{"compound": "MgZn2N2", "space_group": "P-3m1", "method": "DD-r2SCANH with spin-orbit coupling", "bandgap difference (lowest direct − fundamental, DD-r2SCANH) [eV]": 0.00}
{"compound": "ordered Cs₀.₅Rb₀.₅SnBr₃", "space_group": "Amm2", "method": "r2SCAN+rVV10", "hole effective mass in the heaviest direction [m_0]": 0.15, "energy separation between the highest and second-highest valence bands at the VBM k-point [eV]": 1.84, "minimum CB to CB+1 separation ΔE_min around the CBM [eV]": 0.20, "minimum energy spacing between the highest and second-highest valence bands near the band edge [eV]": 1.72}
{"compound": "barium yttrium protactinium oxide Ba₂YPaO₆", "space_group": "R3̄", "method": "the Bethe-Salpeter equation (on r2SCAN's bands)", "Bethe-Salpeter binding energy Eb of the first singlet exciton [eV]": 1.410, "ΔEST [meV]": 293.7}
{"compound": "NbWO₂Br₄", "space_group": "Cm", "method": "r2SCAN+rVV10", "ωp,max/ωp,mid": 6.1}
{"compound": "forsterite (magnesium orthosilicate)", "space_group": "Pnma", "method": "DFT-r2SCAN", "cell volume per atom [Å³/atom]": 10.3, "experiment": "volume = 10.34 Å³/atom (diffraction)"}
{"compound": "LuTeCl", "space_group": "Pmmn", "method": "a calculation of effective masses (r2SCAN on HSE06+D3's structure, without spin-orbit coupling)", "mean hole effective mass mh* [m_0]": 0.42, "electron DOS mass [m_0]": 1.65, "lightest principal electron mass [m_0]": 0.77, "m*e along the heaviest axis [m_0]": 1.30, "splitting between the lowest and next conduction bands at the conduction band minimum [eV]": 0.00, "hole density-of-states effective mass [m_0]": 0.79}
{"compound": "Pb₄B₅P₅O₂₄", "space_group": "C2", "method": "r2SCAN, of the electrons alone, at long wavelengths", "refractive index n": 1.749, "birefringence Δn": 0.013}
{"compound": "lutetium hydride Lu₂H₅", "space_group": "R3̄m", "method": "r2SCAN+rVV10", "formation energy [eV atom⁻¹]": -0.71}
{"compound": "pyrite-type zinc diselenide", "method": "r2SCAN+rVV10", "magnetic moment [μB/atom]": 0.00}
{"compound": "W2B", "space_group": "I4/mcm", "method": "DFT-r2SCAN", "cell volume per atom [Å³/atom]": 12.3, "experiment": "volume = 12.26 Å³/atom (diffraction)"}
{"compound": "potassium copper phosphide KCu₄P₂", "space_group": "Cmmm", "method": "r2SCAN+rVV10, from the Fermi surface", "average unscreened plasma frequency [eV]": 4.89}
{"compound": "RbVMoO6", "space_group": "Cc", "method": "DFT-r2SCAN", "low-frequency dielectric constant": 31.4}